First-principles data

## K$_{2}$ZnGeO$_{4}$ in I$\bar{4}$, No. 82
BLYP+U results
m$_{e}$*: 0.40 m0

## Al2BAs3 in P3m1, +1% uniaxial strain along [0001]
PBEsol results
theoretical smallest valence-to-conduction band gap at the same k-point: 0.391 eV

## Zr$_{2}$TiGeO$_{8}$ in C222, No. 21
PBEsol results
theoretical smallest valence-to-conduction band gap at the same k-point: 3.027 eV

## In4NP2As in P-4m2
SCAN0 results
theoretical band gap E$_{g}$: 1.19 eV

## ScTiMn$_{4}$ in F$\bar{4}$3m, No. 216, -2% biaxial strain in the (111) plane
r2SCAN results
remark: doubtful
average DOS within approximately ±0.2 eV of the Fermi level: 0.796 states/eV per atom
spin polarisation in the vicinity of the Fermi level: 41.97 %
maximum atom-resolved spin moment: 2.725 μ_B
strain-induced change in total energy: 1.734 meV atom⁻¹
mean biaxial stress (tension positive): -0.888 GPa

## In2Se2BrI in Cm
LDA results
remark: doubtful: it relaxed to a cell whose proportions differ from the given one's by over 8%
polycrystalline shear modulus in the Voigt-Reuss-Hill approximation: 8.40 GPa
Hill Young's modulus E$_{H}$: 22.23 GPa
VRH Poisson's ratio: 0.324

## Mn$_{5}$Fe in Cmmm, No. 65
SevenNet-0 (machine-learned potential) results
remark: without LO-TO splitting
maximum zone-center phonon frequency (no LO-TO splitting): 274 1/cm

## CuPt$_{4}$ in I4/m, No. 87, -0.8% biaxial strain in the (001) plane
MEAM (force field) results
remark: without LO-TO splitting
maximum zone-center phonon frequency (no LO-TO splitting): 175 1/cm

## CdSn$_{3}$Se$_{4}$ in P4/mmm, No. 123
r2SCAN results
formation energy from the elements: -0.46 eV atom⁻¹

## Fr2LuAgI3Br3 in Fmm2
PET-MAD-S 1.6 (machine-learned potential) results
maximum phonon frequency at Γ (simulation cell): 161.0 1/cm

## Cs2ThBr2I4 in C2/m, monoclinic
r2SCAN results
remark: doubtful
hole effective mass m$_{h}$* harmonically averaged over directions: 1.648 m0

## gamma-copper monobromide in F$\bar{4}$3m, No. 216, at 2 GPa
GFN1-xTB (tight binding) results
mean atomic volume: 23.6 Å³ per atom
experiment: CuBr (F-43m) at ambient pressure: volume = 23.03 Å³/atom (diffraction)

## AgCuInGaTe4 in I-4
LDA results
mean atomic volume: 28.8 Å³ per atom

## BeCd$_{4}$S$_{2}$Se$_{3}$ in Imm2, No. 44
r2SCAN results
lowest Γ-point phonon frequency excluding acoustic modes (imaginary reported as negative): 31.32 1/cm
average high-frequency dielectric constant: 6.021
directionally averaged long-wavelength refractive index: 2.454

## Cs$_{2}$TeCl$_{4}$I$_{2}$ in I4/mmm, No. 139, at 3 GPa
r2SCAN results
volumetric change: -14.42 %

## wurtzite gallium monophosphide, -0.75% biaxial strain in the (10-10) plane
r2SCAN+D3(BJ)-ATM results
lowest Γ-point phonon frequency excluding acoustic modes (imaginary reported as negative): 78.93 1/cm
average high-frequency dielectric constant: 9.111
directionally averaged long-wavelength refractive index: 3.018
experiment: unstrained GaP (F-43m): electronic permittivity = 9.11, refractive index = 3.31